* Fe₆NbSi₆ (space group P6/mmm): PBEsol volume 11.7 Å³ per atom
* CdMnS2 (space group R-3m): PBE (remark: doubtful: the gap is so narrow that the bands may be inverted) hole effective mass (harmonic mean over directions) 0.568 mₑ
* Na2SnWO6 (space group R-3): r2SCAN average electron effective mass 0.68 mₑ
* ordered Hf₀.₈Zr₀.₂N (space group I4/m), biaxially strained by +1.6% in the (001) plane, cell otherwise fixed: PET-OMAD-S (machine-learned potential) strain energy Es 11.84 meV atom⁻¹, half-trace of the in-plane stress tensor (compression negative) 9.764 GPa
* HfMoN₂ (space group Imm2): PET-OMat-S (machine-learned potential) volume 11.1 Å³ per atom
* AlO₆ScY₂ (space group P4/mmm), at 10 GPa: PBEsol (remark: doubtful) hole effective mass (harmonic mean over directions) 0.803 mₑ
* CdHgSeTe (space group R3m), using the HgZnSeTe cell parameters: MACE-MPA-0 (machine-learned potential) (remark: without LO-TO splitting) highest optical phonon frequency at Γ 170 cm-1
* Cd4SSe2Te (space group P3m1), +2% biaxial strain in the (0001) plane, other dimensions held: PET-OMAD-S (machine-learned potential) strain energy Es 7.750 meV atom⁻¹, half-trace of the in-plane stress tensor (compression negative) 2.047 GPa
* ordered Ge₀.₅Sn₀.₅I₂, isolated sheet, in-plane εxx = εyy = +1.5%: PBEsol+D3 ionisation energy 5.80 eV
* BIn₂N₄Sc (space group P3m1): PBEsol0 theoretical minimum direct energy gap 2.270 eV
* CoPd3Si8 (space group Cmmm): PET-OMat-S (machine-learned potential) volume 15.3 Å³ per atom
* HfSe₄Sn (space group Cmmm): HSE06 theoretical VBM–CBM gap 0.00 eV
* BeGa₂O₄ (space group P2₁/m), biaxial ε∥ = +1.2%, (001) plane: PBE (remark: without LO-TO splitting) highest optical phonon frequency at Γ 808 cm-1
* CoGeMoSi (space group Pmm2): PBE theoretical density 7.986 g/cm^3, avg. NN distance rNN 2.505 Å, cell length a 3.084 Å, unit cell dimension b 4.183 Å, c lattice constant 12.36 Å, average distance from the Co site to its 14 nearest neighbors 2.738 Å
* beta-HgS (space group F-43m): CHGNet 0.3.0 (machine-learned potential) polycrystalline P-wave velocity 3.297 km/s, speed of sound (shear waves, polycrystal) 1.393 km/s, θD from elastic constants 156.4 K; vs observed: HgS (cinnabar, P3121): longitudinal speed of sound 2.4 km/s, transverse speed of sound 1.27 km/s; HgS (phase not stated): Debye temperature 152 K (calorimetric, extrapolated to 0 K)
* Al₂CaO₆Zr (space group P4/mmm), using the SrAl₂ZrO₆ cell parameters: HSE06@PBE theoretical minimum direct energy gap 4.365 eV
* ordered GeS₁.₅Se₀.₅ (space group P3m1): PBE+D3(BJ) theoretical density 4.420 g/cm^3, avg. NN distance rNN 2.446 Å, cell length a 3.455 Å, c lattice constant 11.64 Å, average distance from the Ge site to its 6 nearest neighbors 2.455 Å
* iron diantimonide (space group Pa3̄): rVV10 N(E) within ~0.4 eV of EF 1.142 states/eV per atom, spin polarisation of the electronic states near the Fermi level -57.74 %, max. atomic spin moment ms 1.790 Bohr magnetons, relative energy vs. the Pnnm polymorph 167.6 meV atom⁻¹
* Bi₂Sb₄Se₂Te₇ (space group C2/m), +0.8% [010] uniaxial strain: PBE+D3(BJ) strain energy Es 0.296 meV atom⁻¹, longitudinal stress in uniaxial tension (+) or compression (−) 0.430 GPa
* CdHgS₄Zn₂ (space group Cm), biaxial ε∥ = -1.2%, (010) plane: r2SCAN cell length a 14.72 Å, unit cell dimension b 4.019 Å, c lattice constant 6.782 Å, theoretical density 5.332 g/cm^3, avg. NN distance rNN 2.374 Å, d_min(Hg–first shell) 2.505 Å
* HfSe2 (space group Pa-3): CHGNet 0.3.0+D3(BJ) (machine-learned potential) bulk modulus B 132 GPa
* ordered SnS₀.₅Te₀.₅ (space group C2/m): r2SCAN (remark: doubtful: it includes the strain energy of another functional's geometry) ΔEf -0.30 eV/atom
* trimagnesium diphosphide (space group P3̄m1), biaxial ε∥ = +1%, (0001) plane: PBEsol (remark: without LO-TO splitting) highest optical phonon frequency at Γ 327 cm-1
* zinc-blende CdTe (space group F-43m), -1% biaxial strain in the (111) plane: PBE (remark: without LO-TO splitting) highest optical phonon frequency at Γ 134 cm-1; vs observed: unstrained CdTe (F-43m): highest zone-centre phonon 141 cm⁻¹ (Raman scattering)
* HfN₅NbTi₃ (space group R3m), biaxial ε∥ = +1%, (0001) plane: PBE volume 10.4 Å³ per atom
* N₆Nb₄VZr (space group P3m1), at 8 GPa: PBEsol cell length a 3.064 Å, c lattice constant 14.93 Å, theoretical density 8.181 g/cm^3, avg. NN distance rNN 2.147 Å, d_min(Nb–first shell) 2.164 Å, longest Nb–neighbour distance in the first coordination sphere 2.183 Å
* rutile hafnium dioxide: LDA (remark: doubtful; without LO-TO splitting) highest optical phonon frequency at Γ 807 cm-1; vs observed: HfO2 (monoclinic, P21/c): highest zone-centre phonon 774 cm⁻¹ (highest Raman-active mode, Raman spectroscopy)
* AgAu₂ (space group P6₃/mmc): r2SCAN N(E) within ~0.2 eV of EF 0.242 states/eV per atom
* In4GeO8 (space group C2/m): r2SCAN ΔEf -1.74 eV/atom
* Ag₂AlGaS₄ (space group I4̄), biaxially strained by +2.4% in the (001) plane, cell otherwise fixed: r2SCANh+D4 theoretical minimum direct energy gap 2.502 eV
* Se₅TaV (space group I4mm), at 2 GPa: PBEsol cell length a 6.558 Å, c lattice constant 11.28 Å, theoretical density 4.293 g/cm^3, avg. NN distance rNN 2.302 Å, d_min(V–first shell) 2.242 Å, longest V–neighbour distance in the first coordination sphere 2.324 Å
* Cr₂Tl (space group I4/mmm): PBEsol volume 14.6 Å³ per atom